Simulation summary

Q: What does r2SCAN give for Cu1 Si31 Y16 (Fmm2, no. 42)?
A: The magnetic moment is 0.00 μB/atom.

Task: estimate the r²SCAN+rVV10 result for Pb3 Sn1 Te4 (Pm-3m, no. 221).
Answer: elongation of the Wulff shape 1, degree of flatness of the equilibrium particle shape 1, proportion of the equilibrium particle surface occupied by the dominant facet type 53 %, area-averaged γ of the equilibrium crystal shape (ECS) 0.38 J m-2, nanoparticle formation energy (size 5 nm) -0.330 eV atom⁻¹ and sphericity of the Wulff shape 0.932

Q: What does r2SCAN give for the (10-12) surface of NbAu2 (P6/mmm)?
A: The work function is 4.58 eV.

Q: What does G₀W₀@r²SCAN give for chalcopyrite BeSiAs2?
A: The calculated Eg^G₀W₀ is 1.91 eV.

Q: What does r2SCAN give for Mg1 Zn1 (Pmma, no. 51)?
A: The shear modulus of elasticity is 25 GPa and the modulus of elasticity is 67 GPa.

Measurements on P4O7 (P21/c) find a volume of 15.11 Å³/atom (diffraction).
Q: What does r²SCAN+rVV10 give for P4O7 (tetraphosphorus heptaoxide) (P21/c, no. 14)?
A: The mean atomic volume is 13.8 Å³ per atom.

Task: estimate the r2SCAN result for a neutral O-site vacancy (VO) in TmAlO3 perovskite (O-rich conditions).
Answer: E_f 7.25 eV

Task: estimate the r2SCAN result for Ac1 Ag1 (Pm-3m, no. 221).
Answer: formation energy from the elements -0.27 eV atom⁻¹